DFT results

| Crystal | Symmetry | System | Theory | Remark | Result | experiment |
|---|---|---|---|---|---|---|
| Sr2Ca2MgIn3 | R3m | - | PBEsol+D3(BJ) | doubtful: it includes the strain energy of another functional's geometry | alloy formation enthalpy from the R-3m parent compounds Sr<sub>4</sub>MgIn<sub>3</sub> and Ca<sub>4</sub>MgIn<sub>3</sub> 7.618 meV atom⁻¹ | - |
| CdGa<sub>2</sub>O<sub>4</sub> | Ama2 | fluorine-on-oxygen substitution (site 1 of 3), on 1 of 24 sublattice sites | r2SCAN meta-GGA | - | cell parameter a 8.470 angstrom; lattice parameter b 8.458 angstrom; unit cell dimension c 5.311 angstrom; average distance from the dopant site to its 2 nearest neighbors 1.948 angstrom; ΔV<sub>atom</sub>/V<sub>atom</sub> 2.450 % | - |
| BaCaZnP<sub>2</sub> | Cmc2<sub>1</sub> | lutetium-on-calcium substitution, on 1 of 12 sublattice sites | r2SCAN meta-GGA | - | cell parameter a 4.219 angstrom; lattice parameter b 16.87 angstrom; unit cell dimension c 6.942 angstrom; average distance from the dopant site to its 13 nearest neighbors 3.166 angstrom; ΔV<sub>atom</sub>/V<sub>atom</sub> -0.653 % | - |
| Sc4Sb2PS | P2/m | neutral Sc-on-Sb antisite (site 1 of 2), 32-atom cell | r2SCAN meta-GGA | - | average outward displacement of the defect's nearest neighbors 0.229 angstrom; maximum displacement of a host atom from its unrelaxed position 0.267 angstrom | - |
| orthorhombic CsO<sub>4</sub>I | - | (001)-oriented surface, 14.4 Å thin film | HSE06 hybrid DFT | - | VBM depth below vacuum 8.59 eV | - |
| SnZnHg<sub>2</sub>S<sub>4</sub> | P-42m | - | r2SCAN meta-GGA | - | D<sub>calc</sub> 5.722 g/cm^3; average nearest-neighbor distance 2.464 angstrom; cell parameter a 6.031 angstrom; unit cell dimension c 5.692 angstrom; average nearest-neighbor distance around Hg (CN = 4) 2.589 angstrom; average nearest-neighbor distance around Zn (CN = 4) 2.357 angstrom | - |
| TiNbV<sub>4</sub> | F-43m | tungsten-on-niobium substitution, on 1 of 4 sublattice sites | r2SCAN meta-GGA | - | cell parameter a 7.071 angstrom; average distance from the dopant site to its 16 nearest neighbors 2.931 angstrom; ΔV<sub>atom</sub>/V<sub>atom</sub> -1.009 % | - |
| CuAlSe<sub>2</sub> | P4<sub>2</sub>/m | (101)-oriented surface, 4.2 Å thin film | r2SCAN meta-GGA | - | electron affinity χ 3.45 eV | - |
| Ti<sub>4</sub>Ir<sub>3</sub> | P6<sub>3</sub>/m | - | PET-OMAD-S (machine-learned potential) | - | bulk modulus B<sub>0</sub> 190 GPa | - |
| PtNb<sub>2</sub>S<sub>4</sub>Se<sub>2</sub> | C2/m | freestanding sheet, 1L | DFT-LDA | - | DOS near E<sub>F</sub> (about ±0.2 eV) 0.193 states/eV per atom | - |
| Cs<sub>2</sub>CaI<sub>4</sub> | I4/mmm | - | SevenNet-0 (machine-learned potential) | - | mean atomic volume 53.7 Å^3/atom | - |
| Ag<sub>2</sub>BrCl<sub>3</sub> | Pm | freestanding sheet, 3 ML | r2SCAN+D3(BJ) | doubtful | workfunction 7.01 eV | - |
| NbSe<sub>2</sub> | P6<sub>3</sub>/mmc | - | r2SCAN+D3(BJ) | - | cell parameter a 3.470 angstrom; unit cell dimension c 24.97 angstrom | a = 3.44, c = 25.24 Å (4H, phase reported at Nb excess x 0.05-0.17) |
| TiWCoPt | Pmmm | Ir substituting for Pt, 1 in 8 | r2SCAN meta-GGA | - | cell parameter a 3.678 angstrom; lattice parameter b 3.844 angstrom; unit cell dimension c 3.954 angstrom; average distance from the dopant site to its 12 nearest neighbors 2.697 angstrom; ΔV<sub>atom</sub>/V<sub>atom</sub> -0.117 % | - |
| CdHg<sub>2</sub>Zn<sub>2</sub>Te<sub>5</sub> | I-4m2 | (100)-oriented surface, 4.5 Å thin film | DFT (PBEsol) | - | VBM depth below vacuum 5.06 eV | - |
| Ba<sub>4</sub>SrAu<sub>5</sub> | P4/mmm | (110)-oriented surface, 11.0 Å thin film | r2SCAN+rVV10 | - | DOS near E<sub>F</sub> (about ±0.2 eV) 0.879 states/eV per atom | - |
| MoVSe<sub>4</sub> | Pmma | neutral selenium antisite on the vanadium site, supercell size: 24 atoms | HSE06 hybrid DFT | - | DOS near E<sub>F</sub> (about ±0.4 eV) 0.186 states/eV per atom; spin polarisation in the vicinity of the Fermi level 7.73 %; max. atomic spin moment m<sub>s</sub> 1.410 μ_B | - |
| Sc<sub>2</sub>C | P-3m1 | lutetium-on-scandium substitution, on 1 of 18 sublattice sites | DFT-LDA | - | DOS near E<sub>F</sub> (about ±0.4 eV) 0.862 states/eV per atom | - |
| HgZn<sub>3</sub>S<sub>3</sub>Se | R3m | neutral zinc antisite on the mercury site, 32-atom supercell, referenced to the pure elements | rev-vdW-DF2 | doubtful: it includes the strain energy of another functional's geometry | formation energy -1.51 eV | - |
| La3Ru | Pnma | Cu substituting for Ru, 1 in 8 | MACE-MPA-0 (machine-learned potential) | - | ΔE<sub>sub</sub> 0.58 eV | - |
| ZnSnSb2 | I-42d | - | PBE0 | - | calculated band gap 1.09 eV | band gap 0.4 eV |
| YCu6Ge2 | P4/mmm | neutral B interstitial, 36-atom cell, from the pure elements | r2SCAN meta-GGA | - | formation energy 1.48 eV | - |
| Ca<sub>2</sub>CdO<sub>3</sub> | P-3m1 | (10-10)-oriented surface, 11.7 Å thin film | HSEsol | - | electron affinity χ 2.22 eV | - |
| Cd<sub>4</sub>HgSSe<sub>4</sub> | Imm2 | (100)-oriented surface, 8.6 Å thin film | BLYP | doubtful: it includes the strain energy of another functional's geometry | surface energy 0.22 J/m² | - |